| compound | symmetry | system | experimental value | functional | remark | result |
|---|---|---|---|---|---|---|
| Ba3RhMn2O9 | #160 | - | - | PET-OMat-S (machine-learned potential) | without LO-TO splitting | highest zone-center phonon 602 cm-1 |
| WN2 | #187 | under uniaxial strain of +2% in the [1-100] direction | - | DFT-PBE | - | energy relative to the unstrained cell 5.951 meV/atom; uniaxial stress, positive in tension 9.710 GPa |
| ordered Sn0.5Ge0.5Se2 | #164 | - | - | r²SCAN+rVV10 | - | calculated band gap 0.2 eV |
| c-BN | - | - | - | rev-vdW-DF2 | - | energy relative to the P63/mmc structure -7.44 meV/atom |
| ordered Sn0.25Ge0.75Se | #6 | under uniaxial strain of +1.5% in the [010] direction | - | DFT-PBE | - | calculated smallest direct gap 0.747 eV |
| PdNi3 | #65 | under uniaxial strain of -0.5% in the [001] direction | - | MACE-MPA-0 (machine-learned potential) | - | energy relative to the unstrained cell 0.217 meV/atom; uniaxial stress, positive in tension -1.150 GPa |
| ScBi | #225 | - | - | DFT (r2SCAN) | - | volume 27 Å³/atom |
| CdBiS2Br | #12 | - | - | DFT (r2SCAN) | - | formation energy -0.7 eV/atom |
| rock salt SnTe | #225 | - | band gap = 0.18 eV (NaCl type, at L) | hybrid DFT (HSE06) | doubtful: the cell's symmetry or starting geometry may have kept it from a lower structure | calculated smallest direct gap 0.385 eV |
| AuBiP2O7 | C2 | - | - | PBE0@PBE | - | calculated band gap 5.3 eV |
| AlSiGeTaO8 | #119 | - | - | DFT (LDA) | - | electron effective mass 0.92 m_e |
| AlBNP | #156 | (0001) plane strained biaxially by -3%, remaining dimensions unchanged | - | DFT (r2SCAN) | - | electron effective mass 0.41 m_e |
| Fe4RhCo3 | #123 | biaxial ε∥ = -1.2%, (001) plane | - | MACE-MPA-0 (machine-learned potential) | - | volume 12 Å³/atom |
| rock salt TaC | - | under uniaxial strain of +3% in the [001] direction | - | PET-MAD-S 1.6 (machine-learned potential) | - | lowest optical phonon at the zone centre (negative if imaginary) 419.2 cm⁻¹ |
| Sn | #129 | under uniaxial strain of +1% in the [001] direction | - | DFT (LDA) | doubtful: it relaxed to a cell whose proportions differ from the given one's by over 8% | density of states within about 0.4 eV of the Fermi level 0.559 states/eV per atom; energy relative to the unstrained cell -5.754 meV/atom; uniaxial stress, positive in tension 1.497 GPa |
| Hf2SnSiO8 | #119 | biaxial ε∥ = +2%, (100) plane | - | DFT (LDA) | doubtful | hole mass (harmonic mean over directions) 1.658 m_e |
| Ge5Si9 | R3m | +3% biaxial strain in the (10-10) plane | - | MACE-MPA-0 (machine-learned potential) | - | energy relative to the unstrained cell 18.58 meV/atom; mean in-plane stress, positive in tension 4.469 GPa |
| BaSrMo2O6 | #123 | biaxial ε∥ = -1.2%, (001) plane | - | DFT-PBEsol | - | density of states within about 0.2 eV of the Fermi level 0.341 states/eV per atom; energy relative to the unstrained cell 5.616 meV/atom; mean in-plane stress, positive in tension -5.791 GPa |
| ReSSe | P-3m1 | +3% biaxial strain in the (0001) plane, other dimensions held | unstrained ReSSe (alloy, P-1): optical gap = 1.39 eV (exciton peak in optical absorption) | r²SCAN+D3(BJ) | - | calculated band gap 0.0 eV |
| In5P3Bi2 | #119 | - | - | DFT-PBEsol | without LO-TO splitting | highest zone-center phonon 288 cm-1 |
| PdNiGe2 | #26 | under uniaxial strain of -2.25% in the [010] direction | - | DFT-PBEsol | - | longest distance from Ge to its first shell of neighbours 2.891 Å; mean transverse strain 0.855 % |
| Sc2GaN3 | #71 | using the Sc2InN3 cell parameters | - | LDA (VWN) | - | calculated smallest direct gap 1.548 eV |
| Co2PtNiSi4 | #6 | biaxial ε∥ = -1%, (010) plane | - | GFN1-xTB (tight binding) | doubtful: it relaxed to a cell whose proportions differ from the given one's by over 8% | energy relative to the unstrained cell 1.615 meV/atom; mean in-plane stress, positive in tension -1.629 GPa |
| V2CSi | #166 | - | - | DFT-PBE | - | volume 12 Å³/atom |
| NiFeSb | #216 | - | - | DFT-PBEsol | not the ground state | bulk modulus 129 GPa |
| KBiF4 | Cmmm | - | - | SevenNet-l3i5 (machine-learned potential) | - | shear modulus (Hill average) 10.72 GPa; Young's modulus (Hill average) 28.38 GPa |
| NbWN2Cl2 | #8 | - | - | PBE+D3(BJ) | - | density of states within about 0.2 eV of the Fermi level 0.305 states/eV per atom |
| CdRh2O4 | #141 | using the MgRh2O4 cell parameters | - | LAK | - | calculated band gap 1.6 eV |
| La2Sb | I4/mmm | - | - | DFT (r2SCAN) | - | elastic constant C33 111.4 GPa; elastic constant C44 28.47 GPa; Poisson's ratio (Hill average) 0.252; longitudinal speed of sound in a polycrystal 3.811 km/s; transverse speed of sound in a polycrystal 2.194 km/s; elastic Debye temperature 226.1 K |
| HfZr5N6 | #187 | biaxial ε∥ = -1%, (10-10) plane | - | DFT (r2SCAN) | - | lattice constant c 16.28 Å; density 8.427 g/cm³; mean distance to the nearest neighbour 2.267 Å; shortest distance from Zr to its first shell of neighbours 2.272 Å; longest distance from Zr to its first shell of neighbours 2.302 Å; strain normal to the (10-10) plane 0.526 % |
| InGaAl4N6 | #156 | biaxial ε∥ = +2.4%, (11-20) plane | - | MACE-MPA-0+D3(BJ) (machine-learned potential) | - | volume 12 Å³/atom |
| CaMgF4 | #65 | - | - | DFT-PBE | - | lattice constant a 6.978 Å; lattice constant b 7.127 Å; lattice constant c 3.326 Å; density 2.818 g/cm³; mean distance to the nearest neighbour 2.063 Å; shortest distance from Ca to its first shell of neighbours 2.247 Å |